## MoWTaS6 (space group Cm), neutral V_S defect (site 3 of 6), 27-atom supercell
optB88-vdW results
remark: doubtful
mean density of states in a window of roughly ±0.4 eV centred on EF: 0.333 states/eV per atom

## ordered Al0.5Ga0.5N (space group R-3m), neutral V_N defect, 52-atom supercell
r²SCAN results
average outward displacement of the defect's nearest neighbors: 0.025 Å
displacement d_max of the most displaced host atom: 0.103 Å

## NbWC (space group P3m1), (11-20) surface, 7.7 Å film
GGA-PBEsol results
mean density of states in a window of roughly ±0.2 eV centred on EF: 0.754 states/eV per atom

## tetragonal WSi2 (space group I4/mmm), Mn substituting for W, 1 in 9
GGA-PBE results
mean density of states in a window of roughly ±0.4 eV centred on EF: 0.187 states/eV per atom
spin polarisation near the Fermi level: 22.09 %
cell spin magnetic moment: 0.888 Bohr magnetons
largest atomic spin magnetic moment: 0.881 Bohr magnetons

## fcc gold(111) surface, 11.7 Å thick film
GGA-PBE results
mean density of states in a window of roughly ±0.2 eV centred on EF: 0.301 states/eV per atom

## SnZnTe3(11-20) surface (space group R3m), 8.4 Å thick film
GGA-PBEsol results
electron affinity: 4.5 eV

## MoTiS4 (space group P-6m2), P_S defect (next to 3 Mo), 1 in every 16 substituted
PET-OMat-S (machine-learned potential) results
remark: doubtful: it includes the strain energy of another functional's geometry
substitution energy: 1.5 eV

## ordered In0.75Al0.25P(11-20) surface (space group P3m1), 10.2 Å thick film
WC results
calculated lowest direct bandgap: 1.526 eV
measured: In0.75Al0.25P (alloy, P63mc): band gap 2.05 eV (nanostructure, 300 K, cathodoluminescence)

## GaMo4Se8(001) surface (space group F-43m), 5.1 Å thick film
GGA-PBEsol results
work function Φ: 4.8 eV

## YScAl2N4 (space group P1)
GGA-PBEsol results
density: 4.671 g cm⁻³
average nearest-neighbor distance ⟨dNN⟩: 2.066 Å
a-axis lattice constant: 5.329 Å
lattice constant b: 6.168 Å
c: 6.341 Å
avg. distance from Sc to its 6 NNs: 2.212 Å

## ordered Mg7Si0.5Ge0.5N6 (space group I222)
GGA-PBEsol results
remark: doubtful: it includes the strain energy of another functional's geometry
ΔEf: -0.8 eV/atom

## ordered W0.5Mo0.5GeSi (space group Cmmm)
GGA-PBE results
Debye temperature ΘD from the average sound velocity: 561.7 K

## ordered Sc0.5Al0.5N (space group P-4m2)
GGA-PBE results
electron effective mass: 0.63 m_0

## Si2CGe (space group P3m1)
SCAN results
calculated electronic band gap: 0.0 eV

## ordered Zr0.2Ti0.8N (space group C2/m)
PET-MAD-S 1.6 (machine-learned potential) results
ΔEf: -2.0 eV/atom

## Zr2Hf2C3N (space group R-3m)
PET-MAD-S 1.6 (machine-learned potential) results
elastic tensor component C44: 166.8 GPa
Poisson's ratio (Hill): 0.213
polycrystalline longitudinal sound velocity: 6.644 km/s
polycrystalline shear wave velocity: 4.011 km/s
Debye temperature ΘD from the average sound velocity: 566.8 K